First-principles data

| Crystal | Space group | Case | Method | Remark | Result | experiment |
|---|---|---|---|---|---|---|
| VSe2 | P-3m1 | - | r²SCAN+rVV10 | not the ground state | electronic DOS in a window of about ±0.2 eV centered on the Fermi energy 0.476 states/eV per atom; spin polarisation in the vicinity of the Fermi level 82.20 %; largest on-site spin moment 1.328 μ_B | - |
| LuScZr2O7 | Imma | - | MACE-MPA-0 (machine-learned potential) | - | bulk modulus B 164 GPa | - |
| SrAu5 | P6/mmm | uniaxial [0001] strain of +1.5% | DFT (LDA) | - | electronic DOS in a window of about ±0.2 eV centered on the Fermi energy 0.289 states/eV per atom; ΔE vs. the undeformed cell 1.960 meV per atom; uniaxial tensile stress (negative in compression) 2.457 GPa | - |
| ZrTiSe4 | I-4m2 | uniaxial [100] strain of -1.5% | DFT-PBE | - | electronic DOS in a window of about ±0.2 eV centered on the Fermi energy 0.260 states/eV per atom | - |
| Na6AsPO8 | P23 | at 7.5 GPa | mBJ | - | conduction-band effective mass 0.74 m0 | - |
| GaTe | - | sheet | DFT-PBE | - | conduction band minimum below the vacuum level 3.87 eV | - |
| Mo2SSe2Te | P3m1 | -1.5% uniaxial strain along [0001] | MACE-MPA-0+D3(BJ) (machine-learned potential) | - | volume per atom 20.3 Å³/atom | - |
| TiTaWSi6 | P2 | uniaxial [001] strain of +3% | DFT (r2SCAN) | - | electronic DOS in a window of about ±0.2 eV centered on the Fermi energy 0.324 states/eV per atom; ΔE vs. the undeformed cell 13.19 meV per atom; uniaxial tensile stress (negative in compression) 9.907 GPa | - |
| HgZnSTe | R3m | - | DFT (LDA) | - | ΔHf -0.32 eV per atom | - |
| In2AlP2As | P3m1 | - | hybrid DFT (HSE06) | - | theoretical direct band gap 1.336 eV | - |
| BiAs | F-43m | - | revPBE | - | electronic DOS in a window of about ±0.2 eV centered on the Fermi energy 0.443 states/eV per atom; relative energy E_rel (reference: R3m structure) 202.1 meV per atom | - |
| SnPbO3 | Amm2 | -1.2% (001) biaxial strain | GLLB-SC | - | theoretical electronic band gap 3.35 eV | unstrained SnPbO3 (Fd-3m): band gap = 2.8 eV (powder, UV-vis diffuse reflectance) |
| HfTaSi2 | R-3m | uniaxial [11-20] strain of +2% | DFT-PBEsol | - | average Poisson strain -0.790 % | - |
| SrCaTi2O6 | I-42m | -0.8% biaxial strain in the (001) plane | DFT-PBEsol | - | strain perpendicular to the (001) plane 0.554 % | - |
| LiCo3C | Pm-3m | without spin polarization | DFT-PBEsol | - | volume per atom 9.9 Å³/atom | - |
| CuGaSiO4 | Cc | - | DFT (r2SCAN) | - | conduction-band effective mass 1.06 m0 | - |